Simulation summary

PBEsol run on InGa2P3 (P3m1) finished: calculated lowest direct band-gap energy E_dir = 0.938 eV
PBE run on Li2GaAlO4 (C2/m), +3% biaxial strain in the (001) plane, other dimensions held finished: calculated lowest direct band-gap energy E_dir = 4.361 eV
GW (G0W0 from PBE) run on LiBaF3 (Pm-3m), +4.5% shear strain between [110] and [001] finished: calculated lowest direct band-gap energy E_dir = 9.753 eV; vs measured: unstrained LiBaF3 (Pm-3m): optical gap = 10.08 eV (single crystal, VUV absorption edge)
LDA run on Sr2HfZrO6 (Fm-3m), at 3 GPa finished: calculated lowest direct band-gap energy E_dir = 3.479 eV